Computed values

According to TASK, the (110) surface plane of monoclinic Zr$_{6}$N$_{5}$ (C2/m, No. 12) (4.6 Å thin film) has an electronic density of states near the Fermi level (within about 0.2 eV) of 0.531 states/eV per atom.
According to PBEsol, monoclinic FeBi$_{2}$F$_{8}$ (C2/m, No. 12) has a maximum site-projected spin moment of 3.427 μB.
At the HSE06 level, a thin (100)-oriented layer of Pd$_{4}$AgSn (~8 Å thick, indexed on the ordered crystal's axes) (remark: doubtful) shows a work function Φ of 4.4 eV.
At the r2SCAN+SOC level, Ta5Mo2 (I4/mmm) shows a calculated band gap E$_{g}$ of 0.0 eV.
At the r2SCAN+rVV10 level, the neutral lanthanum vacancy in orthorhombic La$_{2}$RhNi$_{8}$Al (Cmmm, No. 65) (supercell size: 36 atoms) shows an electronic density of states near the Fermi level (within about 0.4 eV) of 1.083 states/eV per atom.
At the r2SCAN+D3(BJ) level, a neutral zinc-on-tin antisite in rhombohedral ordered Cd$_{0.5}$Zn$_{1.5}$SnO$_{4}$ (R$\bar{3}$m, No. 166) (supercell size: 28 atoms) shows a net μ$_{spin}$ per cell of 2 μB and a maximum site-projected spin moment of 0.368 μB.
According to r2SCAN, the (110) surface plane of orthorhombic YTaN$_{2}$O (Pmc2$_{1}$, No. 26) (6.3 Å thin film) has a valence band maximum below the vacuum level of 6.3 eV.
According to HSE06, a gallium substitutional on indium (6-fold site) in rhombohedral CaMnIn$_{4}$Se$_{8}$ (R3m, No. 160) (substituted fraction x = 1/8) (remark: doubtful: the k-mesh, or the interpolation on it, may be too coarse) has a net μ$_{spin}$ per cell of 9.969 μB.
At the PBEsol level, a scandium substitutional on lanthanum in orthorhombic perovskite lanthanum gallium oxide (substituted fraction x = 1/8) shows a lattice constant a of 5.495 Å, a length of lattice vector b of 7.739 Å, a c-axis lattice parameter of 5.453 Å, an avg. dopant–NN distance (8 neighbors) of 2.399 Å and a volumetric strain based on volume per atom of -1.252 %.
According to r2SCAN-L, NiZn6 (Cmcm) has an electronic density of states near the Fermi level (within about 0.4 eV) of 0.270 states/eV per atom.
At the HSE06 level, Ra2SrCd6As6 (P-31m) shows a calculated band gap E$_{g}$ of 0.7 eV.
According to LDA, Sc5Sn3 (P63/mcm) has an electronic density of states near the Fermi level (within about 0.4 eV) of 0.789 states/eV per atom.
At the HSE06 level, the (110) surface plane of monoclinic BeTlCl$_{3}$ (C2/m, No. 12) (13.5 Å thin film) shows an EA of 2.2 eV.
According to HSE06, Sr5Ta3SbO15 (P3m1) has a crystal density of 6.943 g/cc, an avg. NN distance r$_{NN}$ of 2.051 Å, a lattice constant a of 5.661 Å, a c-axis lattice parameter of 11.57 Å, an average nearest-neighbor distance around Ta (CN = 3) of 1.910 Å and an average nearest-neighbor distance around Sb (CN = 3) of 1.895 Å.
At the TM level, a neutral Zn-on-Si antisite in BaZn2GeSi (I4mm) (25-atom cell) shows an electronic density of states near the Fermi level (within about 0.4 eV) of 0.231 states/eV per atom.
At the PBEsol+D3(BJ) level, a neutral native aluminum interstitial in rhombohedral Ga$_{3}$Al$_{4}$P$_{7}$ (R3, No. 146) (supercell size: 28 atoms) shows a calculated max. energy gap near E$_{F}$ of 0.815 eV and a calculated gap between the highest occupied and lowest unoccupied levels of 0.000 eV.
According to PBEsol, tetragonal SrAgAlGa$_{5}$ (P4mm, No. 99) has an electronic density of states near the Fermi level (within about 0.4 eV) of 0.286 states/eV per atom and a highest Γ-point phonon frequency of the simulation cell of 310.5 1/cm.
According to HSEsol, the (10$\bar{1}$1) surface plane of hcp ruthenium metal (P6$_{3}$/mmc, No. 194) (10.2 Å thin film) has a calculated band gap E$_{g}$ of 0.0 eV. Experimentally, bulk Ru (P63/mmc) has a band gap of 0 eV (a metal, no gap).
At the BEEF-vdW level, a lithium substitutional on germanium in L12 Ni$_{3}$Ge (substituted fraction x = 1/8) (remark: doubtful: it includes the strain energy of another functional's geometry) shows a substitution energy E$_{sub}$ of 1.2 eV.
At the rVV10 level, a neutral gallium-on-sulfur antisite in rhombohedral ordered GaSe$_{0.5}$S$_{0.5}$ (R$\bar{3}$m, No. 166) (32-atom cell, chemical potentials of the pure elements) shows an E$_{f}$ of 3.0 eV.
According to r2SCAN, monoclinic RaBiSbO$_{6}$ (C2, No. 5) has a crystal density of 6.954 g/cc, an avg. NN distance r$_{NN}$ of 2.105 Å, an average nearest-neighbor distance around Bi (CN = 6) of 2.117 Å and an average nearest-neighbor distance around Sb (CN = 6) of 2.005 Å.
At the PBEsol+DMFT level, the (110) surface plane of tetragonal CoPt$_{2}$Pd$_{2}$ (I4/mmm, No. 139) (3.8 Å thin film) shows a highest long-lived on-site d-electron moment in the paramagnetic (PM) phase of 1.873 μB and a largest instantaneous d-electron local moment of 2.030 μB.
According to r2SCAN, a carbon substitutional on nitrogen in trigonal Zr$_{2}$TiMo$_{3}$N$_{6}$ (P312, No. 149) (substituted fraction x = 1/18) (remark: doubtful: the cells may differ in a second way, such as a distortion that only some of them made, so their differences needn't come from the stated change) has a lattice constant a of 5.124 Å, a c-axis lattice parameter of 5.696 Å, an avg. dopant–NN distance (6 neighbors) of 2.204 Å and a volumetric strain based on volume per atom of 1.036 %.
According to N12, the (11$\bar{2}$0) surface plane of hexagonal CoWP$_{2}$ (P6$_{3}$/mmc, No. 194) (4.9 Å thin film) has a work function Φ of 4.5 eV.
According to PBEsol, a lithium substitutional on gallium in rhombohedral Pd$_{4}$Ga$_{3}$Ge (R3, No. 146) (substituted fraction x = 1/12) has an electronic density of states near the Fermi level (within about 0.4 eV) of 0.197 states/eV per atom.
According to vdW-DF-cx, tetragonal Ba$_{3}$Cu$_{2}$O$_{6}$ (I4/mmm, No. 139) (remark: doubtful: it includes the strain energy of another functional's geometry) has an enthalpy of formation of -1.9 eV atom⁻¹.
At the r2SCAN+rVV10 level, an aluminum substitutional on zinc in cubic Ti$_{3}$Zn$_{2}$O (P4$_{1}$32, No. 213) (substituted fraction x = 1/8) shows a substitution energy E$_{sub}$ of -0.5 eV.
At the PBEsol level, tetragonal TaAuAg (P4/nmm, No. 129) shows a lowest zone-center optical phonon frequency (negative if imaginary) of 45.09 1/cm.
According to rev-vdW-DF2, Si substituting for As in Ta5As2P3 (P-6m2) (1 in 6) (remark: doubtful: it includes the strain energy of another functional's geometry) has a substitution energy E$_{sub}$ of 0.9 eV.
At the PET-OMAD-S (machine-learned potential) level, monoclinic TiTa$_{2}$W$_{2}$Mo$_{4}$ (C2/m, No. 12) shows a cell volume per atom of 16 Å³ per atom.
According to r2SCAN, a neutral interstitial carbon atom in D019 Co$_{3}$Pt (24-atom cell, chemical potentials of the pure elements) (remark: doubtful: it includes the strain energy of another functional's geometry) has an E$_{f}$ of 1.9 eV.
At the r2SCAN+rVV10 level, the (100) surface of Ba3GeO (Pnma) (3.8 Å film) shows a valence band maximum below the vacuum level of 2.2 eV.